At the r2SCAN+SOC level, the V<sub>2</sub>W<sub>5</sub> (001) surface (No. 12) (6.9 Å film) shows a density of states within about 0.2 eV of the Fermi level of 0.913 states/eV per atom.
At the LDA level, a (100) thin film of rubidium copper trifluoride (about 12 Å thick, with H for the outermost F) shows a density of states within about 0.2 eV of the Fermi level of 0.232 states/eV per atom and a largest spin moment on one atom of 0.000 μB.
According to r2SCAN+rVV10, CrTiSiN (R3m) has a density of states within about 0.2 eV of the Fermi level of 0.545 states/eV per atom, a mean Fermi velocity of 3.458 10⁵ m/s, a spin polarisation near the Fermi level of -7.07 % and a largest spin moment on one atom of 2.033 μB.
According to HISS, a (100) thin film of Co<sub>2</sub>PtSi<sub>2</sub> (about 13 Å thick (on the ordered crystal's own axes), with Ni for the outermost Co) has a density of states within about 0.2 eV of the Fermi level of 0.385 states/eV per atom.
At the optB88-vdW level, a (110) thin film of Sr<sub>3</sub>Pd<sub>2</sub>Ge<sub>4</sub> (about 8 Å thick (on the ordered crystal's own axes)) shows a density of states within about 0.2 eV of the Fermi level of 0.614 states/eV per atom.
According to HSEsol, the (100) surface of Ba2Sr6Ca (C2/m) (18.7 Å film) has a density of states within about 0.2 eV of the Fermi level of 1.202 states/eV per atom.
According to N12, the TlFeSe<sub>2</sub> (100) surface (No. 12) (10.3 Å film) (remark: not the ground state; doubtful) has a density of states within about 0.2 eV of the Fermi level of 0.788 states/eV per atom.
According to LDA, the (11-20) surface of Ti4C2AsP (P-6m2) (4.7 Å film) (remark: doubtful) has a density of states within about 0.2 eV of the Fermi level of 0.541 states/eV per atom.
At the GGA-PBEsol level, Ti<sub>3</sub>Nb<sub>3</sub>GeSi<sub>2</sub> (No. 189) shows a density of states within about 0.2 eV of the Fermi level of 0.832 states/eV per atom, a shear modulus (Hill average) of 87.80 GPa, a Young's modulus (Hill average) of 226.1 GPa, an elastic constant C11 of 290.5 GPa, an elastic constant C12 of 112.0 GPa and an elastic constant C13 of 136.7 GPa.
According to PBEsol+SOC, neptunium mononitride (No. 225) has a density of states within about 0.2 eV of the Fermi level of 1.909 states/eV per atom, a largest spin moment on one atom of 2.223 μB and a largest orbital moment on one atom, in size of 2.319 μB. Experimentally, NpN (Fm-3m) has an ordered moment of 1.4 μB (polycrystal, for Np).
At the LDA level, IrCoGe<sub>4</sub> (No. 123) shows a density of states within about 0.2 eV of the Fermi level of 0.414 states/eV per atom.
At the GGA-PBEsol level, the (10-10) surface of Hf2Zr7 (P-62m) (22.4 Å film) shows a density of states within about 0.2 eV of the Fermi level of 1.272 states/eV per atom.
At the rVV10 level, the UMoC<sub>2</sub> (001) surface (No. 62) (11.0 Å film) shows a density of states within about 0.2 eV of the Fermi level of 1.226 states/eV per atom.
According to HISS, the CrRu<sub>2</sub>Zn (110) surface (No. 123) (8.1 Å film) has a density of states within about 0.2 eV of the Fermi level of 0.442 states/eV per atom.
According to GAM, a (010) thin film of ScHfAu<sub>4</sub> (about 9 Å thick ({100} on the underlying tetragonal axes), with Pt for the outermost Au) has a density of states within about 0.2 eV of the Fermi level of 0.771 states/eV per atom.
According to GGA-PBEsol, Mn<sub>2</sub>FeCo (No. 119) (remark: doubtful) has a density of states within about 0.2 eV of the Fermi level of 1.022 states/eV per atom, a mean Fermi velocity of 2.523 10⁵ m/s, a spin polarisation near the Fermi level of 2.79 %, a shear modulus (Hill average) of 156.7 GPa, a Young's modulus (Hill average) of 379.6 GPa and an elastic constant C11 of 356.9 GPa.
At the rev-vdW-DF2 level, the ordered Hf<sub>0.5</sub>Zr<sub>0.5</sub>TaSi (100) surface (No. 107) (3.8 Å film) shows a density of states within about 0.2 eV of the Fermi level of 1.343 states/eV per atom.
At the HSE06 level, a (100) thin film of manganese aluminum (about 8 Å thick (on the ordered crystal's own axes)) shows a density of states within about 0.2 eV of the Fermi level of 0.389 states/eV per atom, a spin polarisation near the Fermi level of -15.20 % and a largest spin moment on one atom of 3.883 μB.
According to GGA-PBEsol, the CaPd<sub>2</sub>Au<sub>4</sub> (101) surface (No. 139) (12.7 Å film) (remark: doubtful) has a density of states within about 0.2 eV of the Fermi level of 0.327 states/eV per atom.
At the r²SCAN level, a (100) thin film of NbNi<sub>8</sub> (about 11 Å thick ({110} on the underlying cubic axes), with Cu for the outermost Ni) shows a density of states within about 0.2 eV of the Fermi level of 0.778 states/eV per atom, a spin polarisation near the Fermi level of -50.66 % and a largest spin moment on one atom of 0.483 μB.
According to HISS, the Pd<sub>5</sub>Ge (110) surface (No. 12) (8.9 Å film) has a density of states within about 0.2 eV of the Fermi level of 0.321 states/eV per atom.
According to GGA-PBEsol, the Zr<sub>3</sub>CAs (110) surface (No. 63) (6.6 Å film) has a density of states within about 0.2 eV of the Fermi level of 0.823 states/eV per atom.
According to r2SCAN+rVV10, the Sc<sub>3</sub>CoAl<sub>3</sub>Sn<sub>2</sub> (10-10) surface (No. 189) (6.0 Å film) has a density of states within about 0.2 eV of the Fermi level of 0.628 states/eV per atom.
At the r²SCAN level, the fluorite protactinium(IV) oxide (110) surface (5.7 Å film) shows a density of states within about 0.2 eV of the Fermi level of 1.352 states/eV per atom.
According to r²SCAN, the VSn<sub>2</sub> (101) surface (No. 140) (10.3 Å film) has a density of states within about 0.2 eV of the Fermi level of 0.645 states/eV per atom.
At the HSE12s level, the (100) surface of BaMgAg (P4/nmm) (9.4 Å film) (remark: doubtful) shows a density of states within about 0.2 eV of the Fermi level of 0.545 states/eV per atom.
At the v2-sregTM level, a (001) film of LaCuIn2 (about 11 Å thick (on the ordered crystal's own axes), with Al for the outermost In) shows a density of states within about 0.2 eV of the Fermi level of 0.703 states/eV per atom.
According to HISS, ordered Hf<sub>1.5</sub>Zr<sub>0.5</sub>CN (No. 160) has a density of states within about 0.2 eV of the Fermi level of 0.180 states/eV per atom.
At the HSE06 level, the Y<sub>6</sub>Bi<sub>5</sub>Te (010) surface (No. 12) (19.8 Å film) shows a density of states within about 0.2 eV of the Fermi level of 0.262 states/eV per atom.
According to rev-vdW-DF2, a sheet of ZrTe2 (P63mc) (2 layers) has a density of states within about 0.2 eV of the Fermi level of 0.337 states/eV per atom.
According to GGA-PBEsol, the elemental gallium (010) surface (No. 63) (4.0 Å film) (remark: doubtful) has a density of states within about 0.2 eV of the Fermi level of 0.653 states/eV per atom.
According to GGA-PBEsol, a (100) film of Rh5Ge3 (about 14 Å thick, with Pd for the outermost Rh) has a density of states within about 0.2 eV of the Fermi level of 0.584 states/eV per atom.